Calculations on the (110) facet of CsCl-type ZrRu (thickness t = 13.7 Å) with DFT-PBEsol yield a work function Φ of 4.22 eV.
Calculations on a two-dimensional crystal of Hf2VSe6 (hafnium vanadium selenide) with DFT (LDA) yield a work function Φ of 5.80 eV.
With DFT (r2SCAN), we obtain for the (100) surface of TlInBi2 [Pmma] (4.8 Å film) a work function Φ of 3.84 eV.
With DFT-PBE, we obtain for a (11-20) film of HfZr (about 10 Å thick) a work function Φ of 3.14 eV.
With DFT-PBE, we obtain for a (110) film of CaLaCd2 (about 11 Å thick, with Y for the outermost Ca) a work function Φ of 2.64 eV.
Calculations on a (100) thin film of titanium monosilicide (TiSi) (thickness ~7 Å, Zr replacing the outermost Ti atoms) with PW91 yield a work function Φ of 3.28 eV.
With DFT (LDA), we obtain for the (0001) surface of W4Re [R-3m] (13.6 Å film) a work function Φ of 4.27 eV.
With DFT (r2SCAN), we obtain for the (11-20) facet of 211 MAX phase vanadium aluminum carbide (thickness t = 4.3 Å) a work function Φ of 4.20 eV.
Calculations on a Bi atom occupying a Se lattice site (BiSe) in a sheet of WSSe (with 8.33% bismuth) with DFT-PBE (remark: doubtful) yield a work function Φ of 4.76 eV.
Calculations on the (001) surface of IrO2 [P42/mnm] (7.9 Å film) with DFT-PBEsol yield a work function Φ of 4.99 eV.
With DFT-PBE, we obtain for the (110) facet of Mo-Cu-Al compound MoCu2Al [P4/mmm] (thickness t = 3.9 Å) a work function Φ of 4.30 eV.
With DFT-PBEsol, we obtain for a (100) thin film of LaNi2Si2 (lanthanum nickel silicide) (~8 Å thick, indexed on the ordered crystal's axes, outermost La replaced by Sr) a work function Φ of 3.70 eV.
Calculations on the (10-10) facet of NiAs-type SnCu (thickness t = 10.6 Å) with DFT (LDA) yield a work function Φ of 4.60 eV.
With DFT-PBE, we obtain for a two-dimensional crystal of ZrSeTe (-2% in-plane biaxial strain) (remark: doubtful) a work function Φ of 4.95 eV.
Calculations on the (11-20) facet of PbGeCSi [R3m] (thickness t = 7.6 Å) with DFT-PBEsol yield a work function Φ of 4.28 eV.
With DFT (r2SCAN), we obtain for a (100) thin film of manganese aluminum germanide (MnAlGe) (thickness t ≈ 10 Å) a work function Φ of 4.59 eV.
Calculations on the (110) facet of Mg-Hg compound MgHg2 [I4/mmm] (thickness t = 11.1 Å) with DFT-PBE yield a work function Φ of 4.00 eV.
Calculations on the (010) surface of Nb2AsP [Imm2] (5.1 Å film) with DFT-PBE yield a work function Φ of 4.39 eV.
With optB88-vdW, we obtain for the (110) surface of RhNiAl2 [P4/mmm] (6.2 Å film) a work function Φ of 4.74 eV.
With DFT-PBE, we obtain for the (001) facet of MnZnTe2 (manganese zinc telluride) [Pnnm] (thickness t = 8.3 Å) a work function Φ of 4.60 eV.
Calculations on the (001) facet of fcc strontium (thickness t = 9.0 Å) with DFT-PBE (remark: doubtful: the k-mesh, or the interpolation on it, may be too coarse) yield a work function Φ of 2.48 eV. As measured, Sr (fcc, Fm-3m) has a work function of 2.59 eV.
With DFT (r2SCAN), we obtain for the (001) facet of CoNiGeSi [P21/m] (thickness t = 17.6 Å) a work function Φ of 4.37 eV.
With DFT-PBE, we obtain for the (001) facet of body-centered tetragonal indium (thickness t = 18.0 Å) a work function Φ of 3.96 eV. Experiment gives In (I4/mmm) a work function of 4.1 eV (approximate).
Calculations on a two-dimensional crystal of niobium diselenide (NbSe2) [P63/mmc] (thickness of 2 layers) with vdW-DF-C09 yield a work function Φ of 5.75 eV. As measured, NbSe2 (P63/mmc) has a work function of 5.9 eV.
Calculations on a (0001) thin film of antimony (Sb) (thickness ~15 Å, As replacing the outermost Sb atoms) with hybrid DFT (HSE06) (remark: doubtful: this k-mesh is coarse for a metal) yield a work function Φ of 5.14 eV.
With rev-vdW-DF2, we obtain for a two-dimensional crystal of hexagonal graphite (carbon) (thickness of 2 layers) (remark: doubtful) a work function Φ of 4.45 eV. Experimentally, C (graphene, P63/mmc) has a work function of 4.6 eV (monolayer).
Calculations on the (010) facet of HfTiSi4 (hafnium titanium silicide) [Amm2] (thickness t = 3.6 Å) with DFT (r2SCAN) yield a work function Φ of 4.47 eV.
With DFT-PBE, we obtain for the (111) facet of L12 ScIn3 [Pm-3m] (thickness t = 7.7 Å) a work function Φ of 4.02 eV.
Calculations on the (110) surface of RuAl2 [I4/mmm] (4.4 Å film) with DFT-PBE yield a work function Φ of 4.36 eV.
With DFT-PBE, we obtain for the (010) facet of CrTiZrN3 (chromium titanium zirconium nitride) [Imm2] (thickness t = 4.4 Å) a work function Φ of 3.17 eV.
Calculations on a sheet of WMoVS6 [Cm] (2 layers) with rev-vdW-DF2 yield a work function Φ of 6.02 eV.
With DFT (r2SCAN), we obtain for a sheet of WTiTeSe3 (remark: doubtful) a work function Φ of 5.25 eV.